Computed values

With MACE-MPA-0 (machine-learned potential), we obtain for ordered CuGe0.5Si0.5O3 [R3] a formation energy of -1.55 eV/atom. With r2SCAN+rVV10, we obtain for gallium aluminum antimonide (Ga5AlSb6) [P3m1] a theoretical smallest direct gap of 0.478 eV. Calculations on B2 MgY [Pm-3m] with LDA yield a density of states within about 0.2 eV of the Fermi level of 1.289 states/eV per atom, a mean Fermi velocity of 2.794 10⁵ m/s, a Drude plasma energy (mean over directions) of 3.732 eV and a resistivity times mean free path, ρλ (mean over directions) of 11.31 10⁻¹⁶ Ω m². With PBE+D3(BJ), we obtain for ordered MoS1.5Se0.5 [P3m1] ([11-20] axis strained uniaxially by +0.5%) a mean transverse strain of -0.092 %. Calculations on strontium titanium tin oxide (Sr2TiSnO6) [Fm-3m] with PBEsol yield a formation energy of -2.76 eV/atom. With PET-OMat-S (machine-learned potential), we obtain for intermetallic TiTa2 [P-3m1] a formation energy of 0.04 eV/atom. With rev-vdW-DF2, we obtain for ordered GeS0.5Se0.25Te0.25 [Pm] (+2% equibiaxial strain in (001), other strain components zero) (remark: doubtful) a mean electron effective mass of 0.25 m_e. With r2SCAN0, we obtain for magnesium cobalt oxide (MgCoO2) [Pmc21] a largest spin moment on one atom of 2.683 μB. With PBEsol, we obtain for molybdenum mononitride (MoN) [P-62m] a volume of 10.6 Å³/atom. As measured, MoN (P63mc) has a volume of 10.01 Å³/atom (diffraction). With SevenNet-0 (machine-learned potential), we obtain for cesium gallium vanadium phosphide (Cs4GaVP4) [I222] a shear modulus (Hill average) of 8.88 GPa and a Young's modulus (Hill average) of 23.11 GPa. Calculations on gold copper oxide (AuCuO4) [Amm2] with PBEsol yield a volume of 10.9 Å³/atom. With r2SCAN+rVV10, we obtain for an ultrathin sheet of zirconium molybdenum sulfide (ZrMo2S6) (keeping the ZrSn2S6 lattice) a density of states within about 0.2 eV of the Fermi level of 0.383 states/eV per atom. Calculations on hafnium(IV) oxide (HfO2) [P42/nmc] (at p = 3 GPa) with LDA yield a theoretical band gap of 4.46 eV. As measured, HfO2 (monoclinic, P21/c) at ambient pressure has a band gap of 5.8 eV. Calculations on BBiO4 [I-4] with PET-OMat-S (machine-learned potential) yield a volume of 14.7 Å³/atom. With LDA, we obtain for copper iron tin selenide (Cu2FeSnSe4) [I-42m] a density of states within about 0.4 eV of the Fermi level of 0.485 states/eV per atom and a largest spin moment on one atom of 2.877 μB. With PET-OMat-S (machine-learned potential), we obtain for ordered In0.5Al0.5N [P-6m2] a formation energy of -0.33 eV/atom. Calculations on Fe2Ge3Si [Fmm2] (+1.5% shear strain between [001] and [010]) with PBE yield a density of states within about 0.4 eV of the Fermi level of 0.418 states/eV per atom and a largest spin moment on one atom of 1.323 μB. Calculations on PbSiCl6 [C2] (+1.2% uniaxial strain along [100]) with MACE-MPA-0+D3(BJ) (machine-learned potential) yield an energy relative to the unstrained cell of 0.133 meV/atom and a uniaxial stress, positive in tension of 0.119 GPa. Calculations on wurtzite zinc monoselenide with LDA yield a volume of 22.3 Å³/atom. Measurements on ZnSe (P63mc) find a volume of 22.39 Å³/atom (diffraction). With PBE, we obtain for zinc-blende GaAs [F-43m] (-3% biaxial strain in the (001) plane) a lowest optical phonon at the zone centre (negative if imaginary) of 267.0 cm⁻¹. Calculations on Hg2AsCl [P3m1] with PBE (remark: doubtful) yield a volume of 32.4 Å³/atom. With PBEsol, we obtain for Y4As2Te3 [P-6m2] a density of 5.444 g/cm³, a mean distance to the nearest neighbour of 2.963 Å, a lattice constant a of 8.951 Å, a lattice constant c of 3.905 Å and a mean distance from the Te site to its 4 nearest neighbours of 2.899 Å. With r²SCAN, we obtain for thorium platinum silicide (ThPt2Si2) [I4/mmm] (-3.6% equibiaxial strain in (100), other strain components zero) (remark: without LO-TO splitting) a highest zone-center phonon frequency of 505 cm-1. Calculations on HfTiZr2O8 [I-42m] (+2.25% biaxial strain in the (001) plane) with B3LYP yield a theoretical band gap of 5.22 eV. With TPSS, we obtain for chromium(III) nitride (CrN) [P-6m2] (keeping the MoN lattice) a net magnetic moment of 0.46 μB/atom. Calculations on GaAl2As3 [Imm2] with GFN1-xTB (tight binding) (remark: without LO-TO splitting) yield a highest zone-center phonon frequency of 332 cm-1. With GW (G₀W₀@PBE), we obtain for ordered Ga0.5Al0.5Sb [R3m] a theoretical band gap of 0.94 eV. Calculations on intermetallic MoAl4 [Immm] with PBEsol yield a formation energy of 0.15 eV/atom. Calculations on Cr2VWMn4 [R-3m] with PET-OMAD-S (machine-learned potential) yield a volume of 11.5 Å³/atom. Calculations on ordered Cd0.8Hg0.2Te [R3m] with PBEsol yield a bulk modulus of 42 GPa. Calculations on molybdenum vanadium nitride (MoVN2) [Pmm2] with PET-OMat-S (machine-learned potential) yield a formation energy of -0.85 eV/atom. With r²SCAN, we obtain for ilmenite magnesium titanium trioxide a volume of 10.2 Å³/atom. When it is measured, the volume is 10.25 Å³/atom (diffraction).